When Ni3Pt3GeSi2 in P-62m is calculated with r2SCAN, the G is 57 GPa and the Young's modulus is 158 GPa.

When CaPt2Al2 in I4/mmm is calculated with r2SCAN, the G is 33 GPa and the Young's modulus is 91 GPa.

When Ca9Bi2Te6 in P21/c is calculated with r2SCAN+rVV10, the G is 22 GPa and the Young's modulus is 55 GPa.

We ran r2SCAN+rVV10 on IrGe4As3 in P1 and found that its G is 72 GPa and its Young's modulus is 177 GPa.

We ran r2SCAN on RhPt6Ge in Amm2 and found that its G is 64 GPa and its Young's modulus is 177 GPa.

When PbTiSnO6 in P-1 is calculated with r2SCAN+rVV10, the G is 77 GPa and the Young's modulus is 202 GPa.

We ran r2SCAN on Li24MgZn7P4 in P3m1 and found that its G is 26 GPa and its Young's modulus is 64 GPa.

We ran r2SCAN on TlGa11As12 in P3m1 and found that its G is 44 GPa and its Young's modulus is 110 GPa.

When Zr10Ir3Bi3O2 in P-62m is calculated with PBEsol, the G is 44 GPa and the Young's modulus is 120 GPa.

We ran r2SCAN on CaScGaO4 in Pnma and found that its G is 97 GPa and its Young's modulus is 246 GPa.

When Hf4Ti2TlPbB10 in Pmn21 is calculated with r2SCAN, the G is 137 GPa and the Young's modulus is 325 GPa.

When LiSr3AlSb2Se2 in P2/m is calculated with r2SCAN, the G is 29 GPa and the Young's modulus is 70 GPa.

When Sr12Ga4Al10O32Te in I-4 is calculated with r2SCAN, the G is 49 GPa and the Young's modulus is 124 GPa.

We ran r2SCAN on LaNiGe in I41md and found that its G is 34 GPa and its Young's modulus is 90 GPa.

We ran r2SCAN on half-Heusler TiPtSn in F-43m and found that its G is 63 GPa and its Young's modulus is 166 GPa.

We ran r2SCAN on Fe15Al32 in P4/mmm and found that its G is 106 GPa and its Young's modulus is 241 GPa.

When Zn5Ga16Sn3As24 in P2 is calculated with r2SCAN, the G is 37 GPa and the Young's modulus is 94 GPa.

Measurements on Cr2GeC (P63/mmc) find a shear modulus of 80 GPa (ultrasound) and a Young's modulus of 245 GPa. When Cr2GeC (chromium germanium carbide) in Pmmn is calculated with r2SCAN, the G is 69 GPa and the Young's modulus is 174 GPa.

When HfIrZn in Cmcm is calculated with r2SCAN, the G is 79 GPa and the Young's modulus is 206 GPa.

When Mn5O6(TeO3)2 in P-1 is calculated with r2SCAN+U+rVV10, the G is 42 GPa and the Young's modulus is 105 GPa.

When YBi2Cu3O3Se3 in Pmmn is calculated with r2SCAN, the G is 37 GPa and the Young's modulus is 98 GPa.

We ran r2SCAN+rVV10 on Na3AlTe3 in Cmce and found that its G is 7 GPa and its Young's modulus is 19 GPa.

We ran r2SCAN on ordered HfGe0.5Si1.5 in I-4m2 and found that its G is 92 GPa and its Young's modulus is 225 GPa.

Experiment gives Ag (Fm-3m) a shear modulus of 28 GPa (single crystal). Experiment gives Ag (fcc, Fm-3m) a Young's modulus of 75.8 GPa. We ran r2SCAN+rVV10 on Ag (elemental silver) in P-31m and found that its G is 23 GPa and its Young's modulus is 65 GPa.

When Tb4MgNi in F-43m is calculated with r2SCAN, the G is 22 GPa and the Young's modulus is 58 GPa.

When NaHf4N5 in R-3m is calculated with r2SCAN, the G is 112 GPa and the Young's modulus is 279 GPa.

We ran r2SCAN on K2Sn(AsO4)2 in P-3 and found that its G is 24 GPa and its Young's modulus is 62 GPa.

When NaLiNi2Ga3 in R3m is calculated with r2SCAN, the G is 31.9 GPa and the Young's modulus is 77.7 GPa.

We ran r2SCAN on RbGaSe2 in C2/c and found that its G is 14 GPa and its Young's modulus is 35 GPa.

When ZrAgH in P4/nmm is calculated with r2SCAN, the G is 31 GPa and the Young's modulus is 87 GPa.

We ran r2SCAN+rVV10 on Cd3Te2Br2 in P-4m2 and found that its G is 8 GPa and its Young's modulus is 22 GPa.

We ran PBEsol on Zr8AuAl2Pb4N4 in Pm and found that its G is 39 GPa and its Young's modulus is 104 GPa.